compound  symmetry  case  experiment  functional  remark  result
iridium palladium germanide (IrPdGe₄)  P4/mmm  -  -  DFT (PBEsol)  -  enthalpy of formation -0.3 eV per atom
strontium lead telluride (Sr₃PbTe₄)  Pmmm  -  -  r2SCAN meta-GGA  -  enthalpy of formation -1.7 eV per atom
Cd2HgZn3Te6  P3m1  -  -  HSE06 hybrid DFT  -  calculated density 5.976 g/cm3; mean NN distance 2.717 angstrom; length of lattice vector a 4.488 angstrom; c lattice constant 22.10 angstrom; average Te-site bond length (4 nearest neighbors) 2.755 angstrom
Mg-Zr-Ru compound MgZrRu₄  F4̄3m  -  -  MS0  -  enthalpy of formation -0.2 eV per atom
copper tin antimonide (CuSnSb)  F4̄3m  -  -  r2SCAN meta-GGA  -  length of lattice vector a 6.516 angstrom; calculated density 7.300 g/cm3; mean NN distance 2.821 angstrom; mean Cu–neighbor distance (8 nearest neighbors) 2.821 angstrom
Sc₂Rh₄CuPtB₂  I4/mmm  -  -  HSE06 hybrid DFT  doubtful: the cell and its end members may not have kept one structure  ΔE_mix vs. P4/mmm ScRh₂PtB and P4/mmm ScRh₂CuB 20.36 meV/atom
SnPo  F4̄3m  -  -  OFR2  -  enthalpy of formation 0.2 eV per atom
Pt2AgAu  P2/m  -  -  HISS  -  density of electronic states g(E) within roughly 0.2 eV on either side of the Fermi level 0.316 states/eV per atom; average electron speed at the Fermi level 9.367 10⁵ m/s
Mo2P3  P-6m2  -  -  rev-vdW-DF2  -  enthalpy of formation -0.6 eV per atom
Ba₂MgSe₂Cl₂  I4/mmm  with the lattice vectors of Ba₂MgS₂Cl₂  -  HSE06 hybrid DFT  -  calculated E_g (direct) 3.297 eV
Zn2CdGe3As6  C2  -  -  PET-MAD-S 1.6 (machine-learned potential)  -  G_H 33.70 GPa; polycrystalline Young's modulus (Hill) 85.90 GPa; maximum zone-centre phonon frequency ω_max of the modelled cell 271.7 1/cm; ΔE_mix vs. P4̄m2 ZnGeAs₂ and P4̄m2 CdGeAs₂ 7.865 meV/atom; Voigt-Reuss-Hill Poisson ratio ν_VRH 0.275; longitudinal sound speed in the polycrystalline material 4.500 km/s
CsKH2S2  Pm  -  -  DFT (PBEsol)  -  calculated E_g 2.9 eV
Au₂Al₂SSe₃  C2  -  -  SOGGA11  doubtful: it relaxed to a cell whose proportions differ from the given one's by over 8%  total (electronic + ionic) dielectric constant 8
Lu2Sn2O7  C2/m  -  -  DFT (PBEsol)  -  B_0 117 GPa
Ca3Sb2S4Te2  R-3m  -0.75% biaxial strain in the (0001) plane  -  r2SCAN+D3(BJ)  -  calculated E_g (direct) 1.406 eV
RbVOBr₃Cl  P1  -  -  r2SCAN+rVV10  -  enthalpy of formation -1.7 eV per atom
calcium zinc germanide (CaZnGe)  P4/nmm  -  -  DFT-LDA  doubtful: it includes the strain energy of another functional's geometry  enthalpy of formation -0.5 eV per atom
Cs3KRb2Au3Br3  Cm  -  -  PET-MAD-S 1.6 (machine-learned potential)  -  G_H 6.36 GPa; polycrystalline Young's modulus (Hill) 15.91 GPa; Voigt-Reuss-Hill Poisson ratio ν_VRH 0.252; longitudinal sound speed in the polycrystalline material 2.048 km/s; v_t (polycrystal) 1.180 km/s; Debye characteristic temperature from elastic data 110.8 K
Cd₃HgSb₄As₄  R3m  -  -  DFT (PBEsol)  -  calculated E_g 0.0 eV
gold niobium telluride (Au₃NbTe₄)  P4̄3m  -2% isotropic strain within the (110) plane  -  DFT (PBEsol)  -  V/N 29 Å³/atom
dysprosium platinum bismuth antimonide (Dy₄Pt₄BiSb₃)  P4̄3m  -  -  HSE06 hybrid DFT  -  spin polarization near the Fermi level -90.69 %; largest local magnetic moment (spin contribution) 5.159 μ_B
Y-Mo-Al compound Y₄MoAl₃  I4/mmm  -  -  PET-OMat-S (machine-learned potential)  -  V/N 23 Å³/atom
Rh-Al compound Rh₅Al  P4/mmm  -  -  DFT (PBEsol)  doubtful  free-carrier plasma energy in the c direction 4.779 eV
silver zinc fluoride (Ag₂ZnF₄)  I4̄  -  -  SevenNet-0 (machine-learned potential)  -  lowest optical phonon frequency at Γ (imaginary shown as negative) 26.53 1/cm
iodine trifluoride  Cmc2₁  2 GPa  -  rVV10  -  length of lattice vector a 5.219 angstrom; b-axis length 7.263 angstrom; c lattice constant 6.708 angstrom; calculated density 4.804 g/cm3; mean NN distance 2.012 angstrom; smallest first-neighbour distance of fluorine 1.940 angstrom
La-Zn-Sn compound La₃Zn₂Sn  P4/mmm  -  -  r2SCAN meta-GGA  -  enthalpy of formation -0.5 eV per atom
cubic cadmium peroxide  -  -3.6% isotropic strain within the (110) plane  -  r2SCANh+SOC  -  calculated E_g 2.8 eV
HgInGaTe4  I-4  -  -  DFT (PBEsol)  -  enthalpy of formation -0.3 eV per atom
ruthenium  R3̄m  -  Ru (P63/mmc): volume = 13.55 Å³/atom (diffraction)  MS0  -  V/N 13 Å³/atom
Ga₃Al₅As₄Sb₄  R3m  -  -  PBE0  -  calculated E_g 1.2 eV
InGeS3  C2/m  -2% biaxial strain in the (001) plane  -  rVV10  without LO-TO splitting  highest optical phonon frequency at Γ 408 1/cm
Ga₄SiO₄  I4̄  -  -  r2SCAN meta-GGA  -  calculated density 4.418 g/cm3; mean NN distance 1.954 angstrom; length of lattice vector a 7.431 angstrom; c lattice constant 5.049 angstrom; average Si-site bond length (4 nearest neighbors) 2.300 angstrom